Crystal & Space group & System & Theory & Remark & Result & measured \\
\hline
ordered Sc0.75Al0.25N & Cmmm & - & PBEsol & without LO-TO splitting & highest zone-center phonon 692 cm⁻¹ & - \\
Cl6Cs2TiW & P-3m1 & - & PBE & - & density of states within about 0.2 eV of the Fermi level 0.270 states/eV per atom & - \\
NiPt & R-3m & - & PBEsol & - & density of states within about 0.2 eV of the Fermi level 1.459 states/eV per atom; mean Fermi velocity 3.389 10⁵ m/s; spin polarisation near the Fermi level -67.08 %; largest spin moment on one atom 0.825 μB & Ni0.5Pt0.5 (alloy, Fm-3m): ordered moment = 0.28 μB (for Ni, magnetic diffuse neutron scattering) \\
MgZnIn4O8 & F-43m & - & PBE & - & formation energy -1.70 eV per atom & - \\
GaNbO6Pb2 & P4/mmm & - & PBE0@PBE & - & calculated band gap 3.35 eV & - \\
ordered Hg0.5Zn0.5S & P3m1 & - & PBE & - & calculated band gap 0.37 eV & - \\
orthorhombic silicon disulfide & - & - & rev-vdW-DF2 & without LO-TO splitting & highest zone-center phonon 602 cm⁻¹ & highest zone-centre phonon = 630 cm⁻¹ (bulk chain structure of edge-sharing tetrahedra, Raman) \\
ordered W0.5Mo0.5S2 & - & nanosheet, +3.2% uniaxial strain along a shortest lattice vector, other dimensions held & GFN1-xTB (tight binding) & - & lowest optical phonon at the zone centre (negative if imaginary) 110.6 cm⁻¹ & - \\